DFT results

Task: estimate the PET-OMat-S (machine-learned potential) result for CrGaB2O6 (space group R-3) (+2.25% uniaxial strain along [0001]).
Answer: strain energy 2.537 meV per atom and axial stress under uniaxial loading (tensile positive) 3.917 GPa

Task: estimate the PET-MAD-S 1.6 (machine-learned potential) result for K2ScAlF4Cl4 (space group I4/mmm, tetragonal).
Answer: single-crystal elastic constant C44 14.35 GPa, ν (Hill average) 0.289, vL (polycrystal) 5.812 km s⁻¹, polycrystalline transverse sound velocity 3.164 km s⁻¹ and ΘD (elastic) 385.4 K

Task: estimate the HSE06+D3(BJ) result for C9H9ClN2O2 (space group P-1, triclinic) ((001) plane strained biaxially by +2.4%).
Answer: calculated minimum direct band gap 3.558 eV, direction-averaged hole mass mh (harmonic mean) 2.928 m0, strain energy 0.511 meV per atom and mean in-plane stress σ∥ (positive = tensile) 0.319 GPa

Q: What does vdW-DF-C09 give for Zr2S3Se (space group Cm, monoclinic) (remark: doubtful)?
A: The V/N is 18.4 Å³ per atom.

Task: estimate the r2SCAN result for K2SI3Br3 (space group Fmm2, orthorhombic) ((001) plane strained biaxially by +0.8%).
Answer: V/N 35.5 Å³ per atom

Q: What does CHGNet 0.3.0 (machine-learned potential) give for MnPd4Pt intermetallic (space group C2/m, monoclinic) ((001) plane strained biaxially by +2%)?
A: The V/N is 15.5 Å³ per atom.

Task: estimate the HSE06+D3 result for C14H12N2Se4 (space group P-1) (at 2 GPa).
Answer: calculated minimum direct band gap 1.282 eV and direction-averaged hole mass mh (harmonic mean) 2.284 m0

Task: estimate the LDA result for AlGa3N2As2 (space group R3m).
Answer: formation energy from the elements -0.37 eV per atom

Q: What does HLE17 give for double perovskite Sr2AlTaO6?
A: The electron effective mass m* is 1.09 m0.

Task: estimate the PBEsol result for Cr4AlGa intermetallic (space group P4/nmm, tetragonal).
Answer: near-Fermi-level density of states (DOS, window half-width ≈ 0.4 eV) 0.775 states/eV per atom, GH 105.7 GPa, VRH Young's modulus 270.6 GPa, single-crystal elastic constant C11 361.1 GPa, single-crystal elastic constant C12 138.7 GPa and single-crystal elastic constant C13 138.7 GPa

Task: estimate the PBE result for the magnesium vanadium aluminum silicide Mg3VAl9Si5 (space group P-62m, hexagonal).
Answer: a-axis lattice constant 6.904 Å and lattice constant c 7.581 Å

Task: estimate the PBEsol result for Fe2CoPd9 intermetallic (space group P4/mmm, tetragonal).
Answer: density ρ 11.24 g cm⁻³, average nearest-neighbour interatomic distance 2.695 Å, a-axis lattice constant 3.814 Å, lattice constant c 11.46 Å and mean bond length between the Fe site and its 12 nearest neighbours 2.700 Å

Q: What does PBEsol give for ZrVSi2O7 (space group C2, monoclinic) (ISPIN = 1)?
A: The V/N is 11.3 Å³ per atom.

Q: What does HISS give for Ag2CuIn2 intermetallic (space group I4/mmm, tetragonal)?
A: The calculated energy gap is 0.00 eV.

Q: What does SevenNet-0 (machine-learned potential) give for TaRhCoHg (space group I-4m2) (remark: doubtful: it relaxed to a cell whose proportions differ from the given one's by over 8%)?
A: The lowest optical phonon frequency at Γ (imaginary shown as negative) is 75.54 cm-1.

Q: What does HSE06+D3 give for the cadmium nitride CdN3 (space group P2_1/c, monoclinic) (at 12 GPa)?
A: The calculated energy gap is 0.94 eV.

Q: What does HSE12s give for Al2TaC2 (space group Imm2)?
A: The calculated energy gap is 0.00 eV.

Q: What does r²SCAN0 give for chalcopyrite AgAlSe2?
A: The calculated energy gap is 3.28 eV.
Measurements on it find a band gap of 2.7 eV (powder, diffuse reflectance).

Q: What does r2SCAN give for Mo3Rh2Cu3 intermetallic (space group R32, rhombohedral)?
A: The V/N is 13.9 Å³ per atom.

Q: What does rMS-RPBEl give for Ta3VMn4Co8 intermetallic (space group Pm-3m, cubic)?
A: The near-Fermi-level density of states (DOS, window half-width ≈ 0.4 eV) is 0.514 states/eV per atom, the spin polarisation of the electronic states near the Fermi level is 63.23 % and the largest single-site spin moment (m_max) is 3.486 Bohr magnetons.

Q: What does r2SCAN give for the vanadium tungsten carbide V2WC2 (space group Cmc2_1, orthorhombic)?
A: The density ρ is 9.970 g cm⁻³, the average nearest-neighbour interatomic distance is 2.037 Å, the a-axis lattice constant is 2.978 Å, the unit-cell edge length b is 9.599 Å, the lattice constant c is 7.218 Å and the mean bond length between the W site and its 4 nearest neighbours is 2.194 Å.

Task: estimate the rev-vdW-DF2 result for W3Se3S2Te (space group Cm, monoclinic).
Answer: electron effective mass m* 0.59 m0

Q: What does LDA give for Hf2TiSiC4 (space group P3m1, trigonal) (P3m1-type order, 30% pairs of dissimilar atoms)?
A: The electron effective mass m* is 0.62 m0.

Task: estimate the SevenNet-0 (machine-learned potential) result for Mg2Ge2SbPAs2 (space group P1, triclinic).
Answer: bulk modulus B 46 GPa